Computed values

WTi<sub>3</sub>O<sub>8</sub> (tungsten titanium oxide) [No. 65] by PBEsol (remark: doubtful: it includes the strain energy of another functional's geometry) => E<sub>f</sub> -2.8 eV per atom
In<sub>3</sub>Cu<sub>5</sub>O<sub>4</sub> (indium copper oxide) [No. 5] by PBEsol => E<sub>f</sub> -0.4 eV per atom
Sr<sub>2</sub>SnZrO<sub>6</sub> (strontium tin zirconium oxide) [No. 123] by PBE => E<sub>f</sub> -2.7 eV per atom
ordered Zr<sub>0.5</sub>Ti<sub>0.5</sub>CoSb [No. 115] by PET-OMat-S+D3(BJ) (machine-learned potential) => E<sub>f</sub> -0.7 eV per atom
HfSnSe4 [Cmmm] by WC (remark: doubtful: it includes the strain energy of another functional's geometry) => E<sub>f</sub> -0.7 eV per atom
PbSrTi<sub>2</sub>O<sub>6</sub> (lead strontium titanium oxide) [No. 38] by revPBE => E<sub>f</sub> -2.7 eV per atom
MoSbBr [P-6m2] by LDA => E<sub>f</sub> 0.0 eV per atom
MoAg [Pm-3m] by RPBE => E<sub>f</sub> 1.0 eV per atom
intermetallic Y<sub>3</sub>Mn<sub>8</sub>Pb<sub>4</sub> [No. 186] by PBE => E<sub>f</sub> 0.1 eV per atom
In<sub>2</sub>GaAs<sub>3</sub> (indium gallium arsenide) [No. 44] by r2SCAN => E<sub>f</sub> -0.4 eV per atom
B2 YZn [No. 221] by r2SCAN => E<sub>f</sub> -0.4 eV per atom; vs measured: formation enthalpy = -89.7 kJ/mol, or -0.465 eV per atom (give or take 0.023, extrapolated from higher temperatures, at 298 K, from the vapour pressure of zinc)
Sr2FeAl3O8 [P21] by PBE+U => E<sub>f</sub> -3.1 eV per atom